First-principles data

Ta2NbMoP4 in Pm by PBE → cell volume per atom 16 Å^3/atom
tetragonal tungsten disilicide, -1.5% (100) biaxial strain by revPBE → mean density of states in a window of roughly ±0.2 eV centred on EF 0.089 states/eV per atom, E(ε) − E(0) 10.19 meV atom⁻¹, mean in-plane stress σ∥ (positive = tensile) -8.115 GPa
Ba2ZrGeO6 in Amm2 by r2SCAN+rVV10 → aggregate shear-wave velocity VS 3.589 km s⁻¹, Debye temperature from elastic constants 494.9 K
Cs2PbSnI6 in P4/m by PBEsol+D3(BJ) (remark: doubtful: it includes the strain energy of another functional's geometry) → formation energy from the elements -1.3 eV/atom
MgZn2O3 in Cm, +1.2% (100) biaxial strain by r²SCAN → effective mass of electrons 0.26 m₀
indium antimonide-I, under uniaxial strain of +1.6% in the [111] direction, other dimensions fixed by CHGNet 0.3.0+D3(BJ) (machine-learned potential) → E(ε) − E(0) 1.299 meV atom⁻¹, σ_uniaxial (tensile > 0) 0.679 GPa
Zn2ScAl3O8 in Cm by PBEsol (remark: doubtful: it includes the strain energy of another functional's geometry) → formation energy from the elements -2.6 eV/atom
magnesium germanium phosphide in Pna21 by r²SCAN → directional harmonic mean hole mass ⟨1/mh*⟩⁻¹ 0.381 m₀
A15 Ta3Si in Pm-3n by PBEsol (remark: doubtful) → shear modulus (VRH average) 85.93 GPa, E_Hill 226.9 GPa, elastic constant C11 376.9 GPa, elastic constant C12 127.6 GPa, polycrystalline Poisson's ratio ν (Hill average) 0.321, longitudinal wave velocity of the polycrystalline aggregate 4.731 km s⁻¹
MgZnSi2N4 in P21 by PBE+D3(BJ) → effective mass of electrons 0.35 m₀
W2CrO9 in P4/mmm by PET-OMat-S (machine-learned potential) → shear modulus (VRH average) 106.7 GPa, E_Hill 260.0 GPa, elastic constant C11 490.8 GPa, elastic constant C12 19.79 GPa, elastic constant C13 -6.83 GPa, elastic constant C33 400.6 GPa
SnZnS2 in P4/mmm by RPBE → formation energy from the elements 0.0 eV/atom
CuMnSe2 in P3m1 by PBE → density 5.070 g/cm3, ⟨dNN⟩ 2.425 angstrom, a 3.973 angstrom, lattice constant c 6.625 angstrom, ⟨d⟩ from the Mn site to its 4 NNs 2.484 angstrom
hexagonal cadmium selenide, +2.4% (0001) biaxial strain by r²SCAN → softest optical mode frequency at q = 0 (negative if unstable) 35.58 cm⁻¹
InBPSb in R3m by PBE+D3(BJ) → B0 75 GPa
Ta2NbN3 in Imm2 by PBEsol → mean density of states in a window of roughly ±0.4 eV centred on EF 0.118 states/eV per atom
MgCdPb2O4 in P4mm by PBEsol → cell volume per atom 16 Å^3/atom
SnGe5Se2Te4 in Cm, +2% uniaxial strain along [001], other dimensions held by HSE06@PBE → calculated E_gap 0.7 eV
bcc lithium by PBE → a 3.429 angstrom, density 0.572 g/cm3, ⟨dNN⟩ 2.969 angstrom [experimental value: a = 3.5 Å (bcc, 298 K), density = 0.53 g/cm³ (bcc, 293 K)]
BaCa2F6 in P-3m1, 17% unlike-species pairs, P-3m1 ordering by PBEsol → density 3.984 g/cm3, ⟨dNN⟩ 2.364 angstrom, a 4.036 angstrom, lattice constant c 19.58 angstrom
ordered Si0.5Ge0.5 in Pm, ε_[001] = -2%, uniaxial by PBEsol → calculated E_gap 0.2 eV [experimental value: Si0.5Ge0.5 (alloy, amorphous): optical gap = 1.43 eV (film, hydrogenated a-Si,Ge:H, about 50 at.% Ge, magnetron sputtered, Tauc plot)]
Cd7S5Se2 in R3m by Stillinger-Weber (force field) (remark: without LO-TO splitting) → ω_max(Γ) 377 cm⁻¹
InAl5Sb6 in Pmm2 by PBEsol (remark: doubtful) → effective mass of electrons 0.15 m₀
Hf3VO8 in Pmmm by rSCAN → largest local magnetic moment (spin contribution) 1.057 Bohr magnetons
Ta3CN2 in P-3m1 by MACE-MPA-0 (machine-learned potential) → formation energy from the elements -0.8 eV/atom
SrSnS2 in P21/c by SevenNet-0 (machine-learned potential) → cell volume per atom 28 Å^3/atom
ordered Cd0.25Zn0.75O in I-42m by PBE (remark: doubtful: the gap is so narrow that the bands may be inverted) → effective mass of electrons 0.07 m₀
Cs2TeSe2 in Cmc21, ε_[010] = +1.6%, uniaxial by GLLB-SC (remark: doubtful) → directional harmonic mean hole mass ⟨1/mh*⟩⁻¹ 2.222 m₀
gallium(II) sulfide, 2D sheet by PBE0@PBE → valence band maximum below the vacuum level 7.2 eV
ideal β-cristobalite germanium dioxide by r2SCAN+D3(BJ) → cell volume per atom 21 Å^3/atom [experimental value: GeO2 (P42/mnm): volume = 9.26 Å³/atom (diffraction)]
ordered Mg0.75Hg0.25O in Cmmm, -0.75% (100) biaxial strain by PBE (remark: without LO-TO splitting) → ω_max(Γ) 555 cm⁻¹
2H-copper indium oxide by PBEsol → cell volume per atom 14 Å^3/atom [experimental value: CuInO2 (R-3m): volume = 13.60 Å³/atom (diffraction)]